DFT results

## calcium metaniobate (space group C2/m, No. 12), -0.5% biaxial strain in the (001) plane
DFT-r2SCAN results
lowest ω_opt(Γ) (< 0 if imaginary): 147.5 1/cm
mean clamped-ion dielectric constant: 3.963
isotropically averaged refractive index n(λ → ∞): 1.991
measured: unstrained CaNb2O6 (Pbcn): refractive index = 2.07 (along a, alpha index)

## NbIrLi (space group P-62m, No. 189)
DFT-PBEsol results
G_VRH: 56.18 GPa
Hill-averaged Young's modulus: 152.6 GPa
C11: 271.7 GPa
C12: 137.7 GPa
C13: 118.5 GPa
C33: 320.5 GPa

## Cs4AuCl3 (space group Pm-3m, No. 221)
MACE-MPA-0 (machine-learned potential) results
νH: 0.313
polycrystalline P-wave velocity: 2.188 km/s
transverse elastic wave velocity in the polycrystal: 1.141 km/s
Debye temperature derived from elastic moduli: 107.2 K

## Na2Li2TiO4 (space group C2/m, No. 12)
r2SCAN+D3(BJ)-ATM results
remark: doubtful
conduction-band effective mass: 1.90 m₀

## BaP (space group C2/m, No. 12)
DFT-PBEsol results
G_VRH: 19.10 GPa
Hill-averaged Young's modulus: 49.33 GPa
νH: 0.291
polycrystalline P-wave velocity: 3.695 km/s
transverse elastic wave velocity in the polycrystal: 2.005 km/s
Debye temperature derived from elastic moduli: 215.8 K

## LaScIn2N4 (space group C2/m, No. 12)
r2SCAN+D3(BJ)-ATM results
calculated minimum direct energy gap: 2.275 eV

## KLiCu2Br4 (space group I222, No. 23)
DFT-PBEsol results
lowest ω_opt(Γ) (< 0 if imaginary): 28.69 1/cm

## Sn3Ge4C (space group P3m1, No. 156), -1% uniaxial strain along [0001]
DFT-r2SCAN results
lowest ω_opt(Γ) (< 0 if imaginary): 32.62 1/cm

## CrCdInF6 (space group P312), on the lattice of MoCdInF6
DFT-HSE06 results
lowest ω_opt(Γ) (< 0 if imaginary): 30.58 1/cm

## AgHfZn4 (space group P6/mmm, No. 191)
rMS-RPBEl results
remark: doubtful: it includes the strain energy of another functional's geometry
formation energy from the elements: -0.15 eV per atom

## CaGeN (space group P4/nmm, No. 129)
WC results
remark: without LO-TO splitting
highest Γ-point phonon frequency: 714 1/cm

## Ti4SbN2S (space group P-6m2)
BEEF-vdW results
mean atomic volume: 13.5 Å3/atom

## Pb2CdS2Se (space group P-3m1, No. 164)
DFT-HSE06 results
calculated band gap: 1.18 eV

## LaCu2AsP (space group I4mm)
DFT-HSE06 results
density of states within about 0.2 eV of the Fermi energy: 0.267 states/eV per atom

## Ta5Mo (space group C2/m, No. 12), on the lattice of V5Mo
DFT-PBEsol results
density of states within about 0.2 eV of the Fermi energy: 0.809 states/eV per atom

## MgZn4SSe4 (space group I-4m2, No. 119), +1% uniaxial strain along [001]
DFT-HSE06 results
calculated minimum direct energy gap: 2.656 eV
energy relative to the unstrained structure: 0.349 meV/atom
axial stress under uniaxial loading (tensile positive): 0.491 GPa